Calculated properties

Crystal; Symmetry; System; Method; Result; experimental value
NpNi2; R-3m; +0.5% uniaxial strain along [0001]; DFT (PBEsol); DOS near EF (about ±0.4 eV) 1.950 states/eV per atom; -
ReSTe; F-43m; -; r2SCAN meta-GGA; "a-axis lattice constant 10.14 angstrom; D_calc 8.825 g/cm^3; avg. NN distance rNN 2.494 angstrom"; a = 10.057 Å (diffraction)
MgPd5Zn2; I4/mmm; -; DFT-LDA; DOS near EF (about ±0.2 eV) 0.190 states/eV per atom; -
Pt₂NiZn; Pmmm; spins ferromagnetic; LAK; net magnetic moment μ 0.3 Bohr magnetons per atom; -